Calculated properties

## Sb₂Cl₃Br₃ in Pm, #6, at the lattice parameters of Ru₂Cl₃Br₃
HSE03 results
theoretical band gap: 0.82 eV

## KScTi2O6 in P4/mmm
revTPSS results
remark: doubtful: it includes the strain energy of another functional's geometry
energy of formation: -2.83 eV/atom

## Cd₃In in Immm, #71
DFT-PBEsol results
volume: 22.6 Å³/atom

## KLiSbNbO₆ in R3, #146
SevenNet-l3i5+D3(BJ) (machine-learned potential) results
energy of formation: -2.05 eV/atom

## BaPbTi2O6 in P4mm
DFT-PBE results
remark: doubtful
mean electron mass: 0.77 m_e

## Ta₂VN₃ in P-62m, #189
MACE-MPA-0 (machine-learned potential) results
bulk modulus: 402 GPa

## rock-salt BaSe in Fm-3m
DFT-r2SCAN results
energy of formation: -2.39 eV/atom
measured: formation enthalpy = -89 kcal/mol (298.15 K)

## w-InN
DFT-PBEsol results
bulk modulus: 136 GPa
measured: bulk modulus = 139 GPa (wurtzite, X-ray)

## Au3CuSn4 in C2/m, -3% biaxial strain in the (001) plane, other dimensions held
DFT-PBE results
mean distance to the nearest neighbour: 2.700 Å
shortest distance from Cu to its first shell of neighbours: 2.594 Å
longest distance from Cu to its first shell of neighbours: 2.845 Å

## TiNb3Co4 in P4/mmm, -1% biaxial strain in the (001) plane
MACE-MPA-0 (machine-learned potential) results
remark: doubtful: it relaxed to a cell whose proportions differ from the given one's by over 8%
energy relative to the unstrained cell: 2.251 meV/atom
mean in-plane stress, positive in tension: -2.397 GPa

## Ca₂TeSe in P4/mmm, #123
PBE+D3(BJ) results
theoretical smallest direct gap: 1.597 eV

## AlYO₃ in P3m1, #156, at 2 gigapascals
DFT-PBEsol results
volume: 11.5 Å³/atom
measured: AlYO3 (P63/mmc) at ambient pressure: volume = 12.34 Å³/atom (diffraction)